DFT results

CaSrSn2O6 (Pmm2) by PBE → elastic Debye temperature 471.5 K
MgZnSe2 (P3m1) by PET-OMat-S+D3(BJ) (machine-learned potential) → elastic Debye temperature 244.8 K
AsPSeTe2 (R3m) by LDA → elastic Debye temperature 246.5 K
AlGa2ScSe6 (R3) by LDA → elastic Debye temperature 270.2 K
ordered ZnSe0.5Te0.5 (Pmmm) by PET-OMat-S (machine-learned potential) → elastic Debye temperature 257.3 K
ordered Nb0.5Ta0.5Si (P4/mmm) by r²SCAN → elastic Debye temperature 390.3 K
Co (Fm-3m) by PBE → elastic Debye temperature 506.5 K; vs observed: Debye temperature = 410 K (cubic)
FePd (R-3m) by MEAM (force field) → elastic Debye temperature 308.5 K
Al3Sc2YN6 (Cm) by PBEsol → elastic Debye temperature 500.4 K
MnTe (Cmc21) by r²SCAN → elastic Debye temperature 166.9 K; vs observed: MnTe (hexagonal, P63/mmc): Debye temperature = 160 K
Mg2CdZnSe4 (C2/m) by PBEsol → elastic Debye temperature 309.1 K
SnO2 (Pbca) by PBEsol → elastic Debye temperature 473.5 K; vs observed: SnO2 (P42/mnm): Debye temperature = 555 K (single crystal, from elastic constants, from ultrasonic elastic constants)
ordered PbSn0.5Ge0.5 (P-4m2) by LDA → elastic Debye temperature 156.4 K
Mg2HgSeTe2 (I-4m2) by PBEsol → elastic Debye temperature 170.4 K
TaLi2PO6 (R3) by PBE → elastic Debye temperature 736.4 K
VB2 (P6/mmm), same cell size and shape as TaB2 by r²SCAN → elastic Debye temperature 904.2 K; vs observed: unstrained VB2 (P6/mmm): Debye temperature = 810 K (calorimetric, low temperature, acoustic modes only convention, low-temperature heat capacity)